Within DFT (PBEsol), wurtzite MgSe (P6_3mc) is found to have a density of 3.278 g/cm³, a mean distance to the nearest neighbour of 2.569 Å, a lattice constant a of 4.221 Å, a lattice constant c of 6.783 Å and a shortest distance from Mg to another atom of 2.569 Å. As measured, it has a = 4.145, c = 6.723 Å (hexagonal). As measured, MgSe (phase not stated) has a density of 4.21 g/cm³.
Si5Sn (R32) was studied in DFT (PBEsol), where its density equals 4.147 g/cm³, its mean distance to the nearest neighbour equals 2.618 Å, its lattice constant a equals 5.942 Å, its lattice constant c equals 10.18 Å and its mean distance from the Si site to its 12 nearest neighbours equals 2.996 Å.
HfZrBSi (P4/mmm) was studied in DFT (PBEsol), where its density equals 7.787 g/cm³, its mean distance to the nearest neighbour equals 2.542 Å, its lattice constant a equals 3.595 Å, its lattice constant c equals 5.092 Å and its mean distance from the B site to its 6 nearest neighbours equals 2.543 Å.
Within DFT (PBEsol), Cd4Se3S (P-43m) is found to have a density of 5.455 g/cm³, a mean distance to the nearest neighbour of 2.577 Å, a lattice constant a of 6.025 Å, a mean distance from S to its 4 nearest neighbours of 2.545 Å and a mean distance from Se to its 4 nearest neighbours of 2.631 Å.
fcc Al (+1% uniaxial strain parallel to [001]) was studied in DFT (PBEsol), where its density equals 2.761 g/cm³, its mean distance to the nearest neighbour equals 2.830 Å, its shortest distance from Al to its first shell of neighbours equals 2.830 Å, its longest distance from Al to its first shell of neighbours equals 2.848 Å and its mean transverse strain equals -0.302 %. Measurements on unstrained Al (Fm-3m) find a density of 2.699 g/cm³ (298 K, hard drawn).
Within DFT (PBEsol), α-Li2O (-2% (001) biaxial strain) is found to have a density of 2.146 g/cm³, a mean distance to the nearest neighbour of 1.958 Å, a shortest distance from Li to its first shell of neighbours of 1.958 Å, a longest distance from Li to its first shell of neighbours of 1.958 Å and a strain normal to the (001) plane of 0.418 %. In experiments on unstrained Li2O (Fm-3m), the density is 2 g/cm³ (293 K).
Within DFT (PBEsol), antifluorite Na2Se is found to have a density of 2.664 g/cm³, a mean distance to the nearest neighbour of 2.935 Å, a lattice constant a of 6.779 Å and a mean distance from the Na site to its 4 nearest neighbours of 2.935 Å. As measured, Na2Se (Fm-3m) has a density of 2.63 g/cm³ (283 K) and a = 6.81 Å (fluorite, X-ray diffraction).
CdHgS2 (cadmium mercury sulfide) (R3m) was studied in DFT (PBEsol), where its density equals 6.228 g/cm³, its mean distance to the nearest neighbour equals 2.533 Å, its lattice constant a equals 4.147 Å, its lattice constant c equals 20.25 Å and its mean distance from the Hg site to its 4 nearest neighbours equals 2.545 Å.
B2 MgAg (Pm-3m) was studied in DFT (PBEsol), where its density equals 6.195 g/cm³, its mean distance to the nearest neighbour equals 2.844 Å, its lattice constant a equals 3.284 Å and its mean distance from the Mg site to its 8 nearest neighbours equals 2.844 Å. Experimentally, MgAg (Pm-3m) has a density of 6.07 g/cm³ (beta', single crystal, 200 K) and a = 3.32 Å (B2).
Within DFT (PBEsol), WMoC (P3m1) is found to have a density of 13.13 g/cm³, a mean distance to the nearest neighbour of 2.106 Å, a lattice constant a of 3.033 Å, a lattice constant c of 4.630 Å and a mean distance from the W site to its 3 nearest neighbours of 2.106 Å.
Within DFT (PBEsol), intermetallic NbCu2Al (Fm-3m) is found to have a density of 7.438 g/cm³, a mean distance to the nearest neighbour of 2.616 Å, a lattice constant a of 6.042 Å and a mean distance from the Cu site to its 8 nearest neighbours of 2.616 Å.
MgZnF4 (magnesium zinc fluoride) (I4_1md) was studied in DFT (PBEsol), where its density equals 4.064 g/cm³, its mean distance to the nearest neighbour equals 2.000 Å, its lattice constant a equals 6.610 Å, its lattice constant c equals 6.197 Å, its mean distance from Mg to its 6 nearest neighbours equals 1.997 Å and its mean distance from Zn to its 6 nearest neighbours equals 2.037 Å.
Within DFT (PBEsol), intermetallic RuAl (P-6m2) is found to have a density of 7.750 g/cm³, a mean distance to the nearest neighbour of 2.546 Å, a lattice constant a of 2.859 Å, a lattice constant c of 3.875 Å and a mean distance from the Al site to its 12 nearest neighbours of 2.702 Å. When RuAl (CsCl type (B2), Pm-3m) is measured, the density is 7.87 g/cm³ (theoretical density).
Within DFT (PBEsol), intermetallic WTa3 (P4/mmm) is found to have a density of 17.67 g/cm³, a mean distance to the nearest neighbour of 2.794 Å, a lattice constant a of 3.231 Å, a lattice constant c of 6.540 Å and a mean distance from the Ta site to its 8 nearest neighbours of 2.820 Å.
half-Heusler ScNiSb (F-43m) (+2.25% biaxial strain in the (001) plane) was studied in DFT (PBEsol), where its density equals 6.593 g/cm³, its mean distance to the nearest neighbour equals 2.642 Å, its shortest distance from Ni to its first shell of neighbours equals 2.642 Å, its longest distance from Ni to its first shell of neighbours equals 2.642 Å and its strain normal to the (001) plane equals -1.225 %.
half-Heusler MgAgAs was studied in DFT (PBEsol), where its density equals 5.779 g/cm³, its mean distance to the nearest neighbour equals 2.684 Å, its lattice constant a equals 6.197 Å and its mean distance from the As site to its 4 nearest neighbours equals 2.684 Å. As measured, it has a = 6.25 Å (AgAsMg type).
Within DFT (PBEsol), Rb4BrCl3 (Pm-3m) is found to have a density of 3.011 g/cm³, a mean distance to the nearest neighbour of 3.314 Å, a lattice constant a of 6.629 Å, a mean distance from Cl to its 6 nearest neighbours of 3.314 Å and a mean distance from Br to its 6 nearest neighbours of 3.314 Å.
Within DFT (PBEsol), A15 Nb3Ir is found to have a density of 11.73 g/cm³, a mean distance to the nearest neighbour of 2.630 Å, a lattice constant a of 5.108 Å and a mean distance from the Nb site to its 14 nearest neighbours of 2.968 Å. Experiment gives it a density of 11.52 g/cm³ and a = 5.131 Å (A15, 298 K).
VWCN (P3m1) was studied in DFT (PBEsol), where its density equals 11.48 g/cm³, its mean distance to the nearest neighbour equals 2.116 Å, its lattice constant a equals 2.824 Å, its lattice constant c equals 5.463 Å and its mean distance from the V site to its 6 nearest neighbours equals 2.109 Å.
Within DFT (PBEsol), B3As2Sb (I-4m2) is found to have a density of 5.605 g/cm³, a mean distance to the nearest neighbour of 2.115 Å, a lattice constant a of 3.485 Å, a lattice constant c of 14.83 Å and a mean distance from the B site to its 4 nearest neighbours of 2.138 Å.
SrGaSiH (P3m1) was studied in DFT (PBEsol), where its density equals 4.280 g/cm³, its mean distance to the nearest neighbour equals 2.097 Å, its lattice constant a equals 4.151 Å, its lattice constant c equals 4.848 Å and its mean distance from the Sr site to its 3 nearest neighbours equals 2.434 Å. Measurements on it find a = 4.188, c = 5.003 Å (diffraction).
cubic BAs (-1.2% (001) biaxial strain) was studied in DFT (PBEsol), where its density equals 5.306 g/cm³, its mean distance to the nearest neighbour equals 2.058 Å, its shortest distance from B to its first shell of neighbours equals 2.058 Å, its longest distance from B to its first shell of neighbours equals 2.058 Å and its strain normal to the (001) plane equals 0.630 %. In experiments on unstrained BAs (F-43m), the density is 5.22 g/cm³.
Within DFT (PBEsol), Y2AlN3 (yttrium aluminum nitride) (P-3m1) is found to have a density of 5.551 g/cm³, a mean distance to the nearest neighbour of 2.281 Å, a lattice constant a of 3.284 Å, a lattice constant c of 7.902 Å and a mean distance from the Y site to its 6 nearest neighbours of 2.370 Å.
Within DFT (PBEsol), Zr2TaB6 (zirconium tantalum boride) (R-3m) is found to have a density of 8.153 g/cm³, a mean distance to the nearest neighbour of 2.024 Å, a lattice constant a of 5.419 Å, a lattice constant c of 10.29 Å, a mean distance from Zr to its 12 nearest neighbours of 2.492 Å and a mean distance from Ta to its 12 nearest neighbours of 2.488 Å.
rock-salt NaCl (Fm-3m) was studied in r2SCAN meta-GGA, where its density equals 2.218 g/cm³, its mean distance to the nearest neighbour equals 2.797 Å, its lattice constant a equals 5.594 Å and its mean distance from the Na site to its 6 nearest neighbours equals 2.797 Å. In the lab, NaCl (Fm-3m) shows a density of 2.165 g/cm³ (printed as relative density) and a = 5.63 Å (X-ray diffraction).
TaTiC2 (R3m) was studied in DFT (PBEsol), where its density equals 7.883 g/cm³, its mean distance to the nearest neighbour equals 2.045 Å, its lattice constant a equals 3.355 Å, its lattice constant c equals 16.39 Å and its mean distance from the Ti site to its 4 nearest neighbours equals 2.046 Å.
rhombohedral CuScO2 was studied in DFT (PBEsol), where its density equals 4.651 g/cm³, its mean distance to the nearest neighbour equals 1.889 Å, its lattice constant a equals 3.201 Å, its lattice constant c equals 16.96 Å and its mean distance from the Sc site to its 6 nearest neighbours equals 2.106 Å. Measurements on it find a = 3.22, c = 17.099 Å (delafossite).
intermetallic Ta2W3 (R-3m) was studied in DFT (PBEsol), where its density equals 18.55 g/cm³, its mean distance to the nearest neighbour equals 2.740 Å, its lattice constant a equals 4.508 Å, its lattice constant c equals 13.94 Å and its mean distance from the W site to its 8 nearest neighbours equals 2.759 Å.
Within DFT (PBEsol), LiCu2Si (lithium copper silicide) (Fm-3m) is found to have a density of 5.854 g/cm³, a mean distance to the nearest neighbour of 2.463 Å, a lattice constant a of 5.687 Å and a mean distance from the Si site to its 8 nearest neighbours of 2.463 Å. In experiments on it, a = 5.776 Å (diffraction).
GaIn2As2Sb (I-4m2) was studied in DFT (PBEsol), where its density equals 5.583 g/cm³, its mean distance to the nearest neighbour equals 2.602 Å, its lattice constant a equals 4.310 Å, its lattice constant c equals 18.28 Å and its mean distance from the In site to its 4 nearest neighbours equals 2.705 Å.
Within DFT (PBEsol), intermetallic TiNbAl2 (I-4m2) is found to have a density of 4.996 g/cm³, a mean distance to the nearest neighbour of 2.723 Å, a lattice constant a of 3.851 Å, a lattice constant c of 8.731 Å and a mean distance from the Nb site to its 12 nearest neighbours of 2.848 Å.
Within DFT (PBEsol), YAg2 (I4/mmm) is found to have a density of 8.236 g/cm³, a mean distance to the nearest neighbour of 2.977 Å, a lattice constant a of 3.672 Å, a lattice constant c of 9.109 Å and a mean distance from the Y site to its 10 nearest neighbours of 3.022 Å. Measurements on YAg2 (I4/mmm) find a = 3.701, c = 9.201 Å (MoSi2 type).